[DFT-PBEsol] Ru₃Mo₄ (space group I4/mmm, No. 139), on the lattice of W3Mo4: electronic density of states near the Fermi level (within about 0.2 eV) = 1.270 states/eV per atom, Voigt–Reuss–Hill shear modulus = 45.73 GPa, aggregate Young's modulus Y (VRH) = 127.8 GPa, C11 = 259.6 GPa, C12 = 232.6 GPa, C13 = 174.6 GPa
[BEEF-vdW] IrCoRhAl4 (space group Amm2): calculated energy band gap = 0.00 eV
[DFT-PBEsol] Re₇Fe (space group Fm3̄m, No. 225), on the lattice of Mn7Fe: average distance from each atom to its closest neighbor = 2.441 Å, average distance from the Re site to its 12 nearest neighbors = 2.441 Å
[rev-vdW-DF2] Hf₄ZrS₈Te₂ (space group C2/m, No. 12), at 1 GPa: volume = 23.5 Å^3/atom
[DFT-PBEsol] PdSn₄ (space group Ccce, No. 68), +3% biaxial strain in the (001) plane, other dimensions held: mean in-plane stress σ∥ (positive = tensile) = 3.795 GPa
[DFT (LDA)] Tl₂SnCl₆ (space group Fm3̄m, No. 225), -0.75% biaxial strain in the (001) plane: CBM effective mass = 0.35 mₑ
[DD-r²SCANH] CSe₂ (space group Pa3̄, No. 205), at 6 GPa: calculated smallest valence-to-conduction band gap at the same k-point = 2.869 eV
[DFT-HSE06] La₂Ni₄CuSi₃ (space group P4̄m2, No. 115) (remark: doubtful: it includes the strain energy of another functional's geometry): E_form = -0.66 eV atom⁻¹
[DFT-r2SCAN] TcPdO4 (space group P21/c): lattice parameter along the a axis = 5.565 Å, b lattice parameter = 4.545 Å, lattice parameter c = 5.604 Å, mass per unit volume = 6.811 g/cm³, average distance from each atom to its closest neighbor = 1.919 Å, lattice parameter β (conventional cell) = 112.6 degrees
[DFT-PBEsol] Ti₂NbMo₅ (space group P4₂/mmc, No. 131): E_form = -0.11 eV atom⁻¹
[DFT-HSE06] Y₂Hg₂In (space group P4/mbm, No. 127): electronic density of states near the Fermi level (within about 0.2 eV) = 0.460 states/eV per atom
[GW (G0W0 from PBE)] In₃GaP₄ (space group Amm2, No. 38): calculated energy band gap = 1.15 eV; vs observed: In0.75Ga0.25P (P63mc): band gap 1.6 eV (nanostructure, 10 K, photoluminescence assigned to band-to-band emission)
[DFT-PBEsol] Co₅Ge (space group P3̄m1, No. 164): total magnetic moment per atom = 1.14 μB per atom
[PBEsol+D3] Ga₂TeS (space group R3m, No. 160), -1% uniaxial strain along [1-100]: strain energy = 0.547 meV/atom, uniaxial stress σ (positive in tension) = -0.682 GPa
[SevenNet-l3i5 (machine-learned potential)] Ba₂In₂O₅ (space group P2₁/c, No. 14): E_form = -1.92 eV atom⁻¹
[r²SCAN+D3(BJ)] In4Ga2Se5S (space group P3m1), +2.4% uniaxial strain along [1-100], other dimensions held: hole effective mass (harmonic mean over directions) = 0.241 mₑ, strain energy = 3.687 meV/atom, uniaxial stress σ (positive in tension) = 1.848 GPa